Computed values

PET-OMat-S+D3(BJ) (machine-learned potential) predicts that HfCl4 [P2/c] (-0.75% biaxial strain in the (001) plane) has a volume of 27 Å³ per atom. When unstrained HfCl4 (P2/c) is measured, the volume is 27.35 Å³/atom (diffraction).

MACE-MPA-0 (machine-learned potential) predicts that NbW2Si6 [C222] has a shear modulus (Hill average) of 172.4 GPa and a Young's modulus (Hill average) of 430.4 GPa.

rev-vdW-DF2 predicts that ordered PbSe0.25Te0.75 [R-3m] (-3% uniaxial strain along [11-20]) has an energy relative to the unstrained cell of 4.605 meV/atom and a uniaxial stress, positive in tension of -1.435 GPa.

PBEsol gives ceria [P42/mnm] (remark: without LO-TO splitting) a highest zone-center phonon of 638 cm⁻¹. Experimentally, CeO2 (cubic fluorite, Fm-3m) has a highest zone-centre phonon of 464 cm⁻¹ (ceramic, 300 K, Raman scattering).

PET-OMat-S (machine-learned potential) predicts that Ta2Nb3N5 [P-6m2] (+1.6% biaxial strain in the (0001) plane) has an energy relative to the unstrained cell of 12.35 meV/atom and a mean in-plane stress, positive in tension of 10.84 GPa.

PBE predicts that Zr2Ge2TeO [P4mm] (at 10 GPa) has a volume of 17 Å³ per atom.

LDA predicts that MgZn2O3 [P3m1] (+1.5% biaxial strain in the (10-10) plane) has a volume of 12 Å³ per atom.

r2SCANh gives ZrSi2O6 [C2] a calculated smallest direct gap of 6.921 eV.

LDA predicts that a 2D sheet of zirconium nitride bromide (-1% biaxial strain in its plane) has an electron affinity of 4.6 eV.

PBE gives Tb4Mn3C6 [R-3m] a lattice constant a of 5.335 Å and a lattice constant c of 21.90 Å.

PBE predicts that Na2CuO2 [Immm] has a formation energy of -1.0 eV per atom.

HSE06@PBE gives CdHgBr2I2 [Pmm2] a calculated band gap of 2.4 eV.

PBEsol predicts that Na2Cd3Te4 [P-43m] (at 0.5 GPa) (remark: without LO-TO splitting) has a highest zone-center phonon of 233 cm⁻¹.

PET-OMAD-S+D3(BJ) (machine-learned potential) predicts that α-quartz SiO2 [P3221] (+2% biaxial strain in the (0001) plane) has a volume of 13 Å³ per atom. In experiments on unstrained SiO2 (P3221), the volume is 12.56 Å³/atom (298 K, diffraction).

PBE+D3(BJ) gives Al3Ga3N4P2 [Amm2] a density of 4.040 g/cm³, a mean distance to the nearest neighbour of 2.011 Å, a lattice constant a of 4.207 Å, a lattice constant b of 3.424 Å, a lattice constant c of 23.28 Å and a mean distance from the Ga site to its first shell of neighbours of 2.049 Å.

HSE06 gives NaCuS [P4/nmm] (+2% biaxial strain in the (001) plane) a calculated smallest direct gap of 1.622 eV.